First-principles data

compound; space group; system; method; remark; result; experimental value
Cu2SrSnSe4; I-42m; -; LAK; doubtful: it includes the strain energy of another functional's geometry; formation energy -0.8 eV per atom; -
Pd6Cu2B; Fm-3m; -; mBEEF; -; density of states within about 0.2 eV of the Fermi level 0.534 states/eV per atom; -
Fe2Co3; P3m1; ε_[0001] = -1%, uniaxial; PBEsol; -; "largest spin moment on one atom 2.449 μB; energy relative to the unstrained cell 1.039 meV/atom; uniaxial stress, positive in tension -3.075 GPa"; -
MgCd5Se3Te3; Pm; -; PBEsol; -; electron effective mass 0.07 electron masses; -
BeAs2; C2/c; biaxial ε∥ = +1.6%, (001) plane; LAK; -; hole mass (harmonic mean over directions) 0.220 m_e; -
CuSi; P63/mmc; -; PBEsol; -; formation energy 0.4 eV per atom; -
Ge5Si2; R3m; at a pressure of 6 GPa; PBEsol; -; volume 20 Å³ per atom; -
BaMg2Ge2; I4/mmm; -; LDA; -; volume 23 Å³ per atom; volume 24.71 Å³/atom (diffraction)
LaNd2SnO; P4/mmm; biaxial ε∥ = -2%, (001) plane; PBEsol; doubtful: the cells may be in different spin or electronic states, so their differences needn't come from the stated change; "density of states within about 0.2 eV of the Fermi level 2.545 states/eV per atom; spin polarisation near the Fermi level 83.36 %; largest spin moment on one atom 3.257 μB; energy relative to the unstrained cell -6.056 meV/atom"; -
InSbSSe2; P3m1; -; HSE06; doubtful: it includes the strain energy of another functional's geometry; formation energy -0.4 eV per atom; -
Zr4Te5S; C2/m; biaxial ε∥ = +3%, (010) plane; rMGGAC; -; density of states within about 0.2 eV of the Fermi level 0.330 states/eV per atom; -
Mn2NiGa3; P4/mmm; -; PBEsol+SOC; -; "density of states within about 0.2 eV of the Fermi level 0.475 states/eV per atom; largest spin moment on one atom 2.320 μB; largest orbital moment on one atom, in size 0.021 μB"; -
Al4BP5; I-4m2; -; GFN1-xTB (tight binding); -; "shear modulus (Hill average) 41.42 GPa; Young's modulus (Hill average) 106.3 GPa; elastic constant C11 143.2 GPa; elastic constant C12 37.67 GPa; elastic constant C13 61.22 GPa; elastic constant C33 130.0 GPa"; -
In2CoNi9; P4/mmm; -; PBEsol+DMFT; -; "largest lasting moment of a d shell in the paramagnet 1.398 μB; largest instantaneous moment of a d shell 1.802 μB; mass enhancement of the quasiparticles 2.572"; -
wurtzite zinc telluride; P63mc; -; r2SCAN; -; electron effective mass 0.11 electron masses; ZnTe (F-43m): electron mass 0.12 m_e (average weighted mass)
La3RuSn; Pm-3m; at a pressure of 4 GPa; SCAN; -; volume 30 Å³ per atom; -
Ag2CuInS4; C2; -; PET-OMat-S (machine-learned potential); -; volume 22 Å³ per atom; -
Sr2Y2O5; P4/mmm; -; PBEsol; doubtful; hole mass (harmonic mean over directions) 1.238 m_e; -
WMo2S4Se2; P-6m2; -; HSE06+D3(BJ); -; calculated band gap 1.1 eV; -
CoNi7; Fm-3m; biaxial ε∥ = -0.5%, (001) plane; LDA; -; volume 10 Å³ per atom; -
zinc-blende magnesium telluride; -; -; PBEsol; -; calculated band gap 2.4 eV; band gap 3.6 eV
NbNiSi3; Cmmm; -; PBEsol; -; volume 14 Å³ per atom; -
Mg5Zn; Amm2; biaxial ε∥ = +2%, (100) plane; HISS; -; calculated band gap 0.0 eV; -
HfTi3CrC5; R3m; biaxial ε∥ = -0.75%, (0001) plane; r2SCAN; -; "density of states within about 0.2 eV of the Fermi level 0.281 states/eV per atom; energy relative to the unstrained cell 2.144 meV/atom; mean in-plane stress, positive in tension -4.280 GPa"; -